Computed values

| Formula | Symmetry | Case | Theory | Remark | Volume [A^3/atom] | experiment |
|---|---|---|---|---|---|---|
| ZnAl$_{2}$SnN$_{4}$ | I$\bar{4}$, tetragonal | - | DFT-HSE06 | - | 12 | - |
| Cu$_{3}$Ir$_{4}$Si$_{2}$ | P$\bar{3}$m1, trigonal | - | DFT-r2SCAN | - | 13 | - |
| LiIn$_{3}$ | I4/mmm, tetragonal | - | DFT-HSE06 | - | 23 | - |
| B3 beryllium selenide | - | - | rev-vdW-DF2 | - | 17 | - |
| Sc3GaSe4Te2 | C2 | - | PET-OMAD-S (machine-learned potential) | - | 26 | - |
| SrAuSb | P-6m2 | +0.8% uniaxial strain along [11-20] | MACE-MPA-0 (machine-learned potential) | - | 29 | unstrained SrAuSb (P63/mmc): volume = 27.40 Å³/atom (diffraction) |
| InGaSbAs | Cc, monoclinic | - | DFT-PBEsol | - | 28 | - |
| Sr3GeO5 | P-43m | at 10 GPa | PET-OMat-S (machine-learned potential) | - | 15 | - |
| tungsten digermanide | I4/mmm, tetragonal | (001) biaxial strain, ε = +2% | DFT-PBEsol | - | 15 | - |
| 2H-vanadium diselenide | P6$_{3}$/mmc, hexagonal | - | DFT (LDA) | doubtful | 19 | - |
| CSe | Pnma | at 1.5 GPa | rVV10 | - | 22 | - |
| NaTlZnS$_{2}$ | C2/m, monoclinic | - | DFT-PBEsol | - | 23 | - |